Within PBEsol, Sc2Co2MnFeGe4 (C222) (remark: not the ground state) is found to have a net magnetic moment μ of 0.23 μ_B/atom.
In the lab, HgO2 (Pbca) at ambient pressure shows a volume of 14.62 Å³/atom (diffraction). Within MACE-MPA-0 (machine-learned potential), mercury peroxide (Pa-3) (at 15 GPa) is found to have an atomic volume of 12.8 Å³/atom.
Within SOGGA11, InScFr₂I₆ (Fm-3m) is found to have an atomic volume of 62.6 Å³/atom.
Nb5Ni (Cmmm) was studied in HSE06, where its lowest zone-centre optic mode frequency (negative when imaginary) equals 76.62 cm-1.
In the lab, NiSi (Pnma) shows a highest zone-centre phonon of 398 cm⁻¹ (film, Raman scattering at room temperature). B20 NiSi (P213) was studied in LDA (remark: without LO-TO splitting), where its highest-frequency Γ mode without LO–TO splitting equals 397 cm-1.
When Co2B (I4/mcm) is measured, the ordered moment is 0.764 μB (for Co, saturation magnetization). Within PBEsol, Co2B (C2/m) is found to have a density of states within about 0.2 eV of the Fermi energy of 1.091 states/eV per atom, an electron spin polarization in an energy window around EF of -55.16 %, a Voigt–Reuss–Hill shear modulus of 97.98 GPa, an E_Hill of 262.6 GPa, a maximum atom-resolved spin moment of 1.034 μB and a polycrystalline Poisson's ratio ν (Hill average) of 0.340.
Within PBEsol, PbVO₂ (R-3m) (+1% uniaxial strain along [1-100]) is found to have a lattice constant a of 3.104 Å, a cell length c of 20.65 Å, a crystallographic density Dx of 8.500 g/cm^3, a mean nearest-neighbour distance of 2.133 Å, a shortest bond length from O to its first coordination sphere of 2.016 Å and a d_max from O to its first coordination shell of 2.032 Å.
Within PBEsol, Fe₃Ru₃TiHf₂Si₃ (Imm2) (remark: doubtful: the gap is so narrow that the bands may be inverted) is found to have a me* of 0.98 m₀.
Within HSE06, B₃N₂As (I-4m2) (-3.6% uniaxial strain along [001]) is found to have a calculated band gap of 1.88 eV.
Within PBEsol, NiCoIn₂Sb₂ (R3m) is found to have a lowest zone-centre optic mode frequency (negative when imaginary) of 75.94 cm-1.
Within RPA@r2SCAN, NbTlNa₂O₄ (I-42m) is found to have a formation energy from the elements of -2.12 eV/atom.
half-Heusler IrNbGe (F-43m) was studied in r2SCAN, where its calculated direct band gap equals 1.499 eV.
Within HSE06, WAl2Cu (P4/mmm) (remark: doubtful: it includes the strain energy of another functional's geometry) is found to have a formation energy from the elements of 0.01 eV/atom.
LaBrI₂ (Cmcm) (-1.5% biaxial strain in the (010) plane) was studied in B3PW91, where its calculated band gap equals 3.58 eV.
Within HSE03+SOC, CoRuSc₂ (Fm-3m) is found to have a density of states within about 0.2 eV of the Fermi energy of 0.470 states/eV per atom and an average electron speed at the Fermi level of 6.703 10⁵ m/s.
SnCu₂Au₂Sb (I4mm) was studied in r2SCAN (remark: without LO-TO splitting), where its highest-frequency Γ mode without LO–TO splitting equals 173 cm-1.
Experiment gives Pd (Fm-3m) a volume of 14.75 Å³/atom (diffraction). Within PBEsol, palladium (Fm-3m) is found to have an atomic volume of 14.5 Å³/atom.
Within optB86b-vdW, CrTiAg₂S₄ (P2/m) (on the lattice of Na2TiCrS4) is found to have a net magnetic moment μ of 0.50 μ_B/atom.
Within rVV10, Te₄AsP₃Cl₄ (P3m1) (remark: doubtful: it relaxed to a cell whose proportions differ from the given one's by over 8%) is found to have a me* of 0.22 m₀.
Ag₂RbKO₄ (Amm2) was studied in LDA (remark: doubtful), where its mh* (harmonic average over directions) equals 6.022 m₀.
In experiments on MgS (Fm-3m), the refractive index is 2.271 (at 589 nm, 298 K). In experiments on MgS (rock salt, Fm-3m), the electronic permittivity is 5.1. zinc-blende magnesium sulfide was studied in PBEsol, where its one-third of the trace of the high-frequency dielectric tensor equals 4.117, its mean long-wavelength refractive index equals 2.029 and its Δn (ne − no) equals 0.000.
Within HSE03+SOC, HfIr2Ga (I4/mmm) (-2.4% biaxial strain in the (001) plane, other dimensions held) is found to have a calculated band gap of 0.00 eV.
Within r2SCAN+rVV10, Sn2ZrS4Te2 (P3m1) is found to have a formation energy from the elements of -0.77 eV/atom.
In₃CuSc₃Si₂ (P-62m) was studied in PBEsol, where its elastic tensor component C33 equals 139.2 GPa, its elastic tensor component C44 equals 58.46 GPa, its polycrystalline Poisson's ratio ν (Hill average) equals 0.285, its aggregate compressional wave velocity VP equals 5.069 km s⁻¹, its transverse acoustic velocity vT in polycrystalline form equals 2.777 km s⁻¹ and its Debye temperature from elastic constants equals 347.4 K.
Within LDA, YNiP (P63/mmc) is found to have a density of states within about 0.2 eV of the Fermi energy of 0.483 states/eV per atom.
Within r2SCAN, AgCd2AlSe4 (I-4) (at 2 GPa) (remark: without LO-TO splitting) is found to have a highest-frequency Γ mode without LO–TO splitting of 365 cm-1.
Within r2SCAN+D3(BJ), NbBS (R-3m) (on the lattice of NbBSe) is found to have a density of states within about 0.2 eV of the Fermi energy of 0.177 states/eV per atom.
In₂YRbCl₆ (R3) was studied in SevenNet-0 (machine-learned potential), where its Voigt–Reuss–Hill shear modulus equals 2.59 GPa, its E_Hill equals 7.40 GPa, its elastic tensor component C11 equals 26.04 GPa, its elastic tensor component C12 equals 22.01 GPa, its elastic tensor component C13 equals 13.02 GPa and its elastic tensor component C33 equals 15.46 GPa.
RhAsSe (P213) (at 5 GPa) was studied in PBEsol, where its static dielectric constant equals 25.4.
Measurements on ZnMgO2 (alloy, P63mc) find a band gap of 4.5 eV (film). Within DD-r2SCANH, ZnMgO₂ (P-4m2) (at 15 GPa) is found to have a calculated band gap of 5.23 eV.
InSrClBr₂ (P2₁/m) (+2.4% biaxial strain in the (001) plane) was studied in MACE-MPA-0 (machine-learned potential), where its atomic volume equals 37.7 Å³/atom.
Ni₂PtSi₃ (P4/mmm) was studied in PBEsol, where its B0 equals 195 GPa.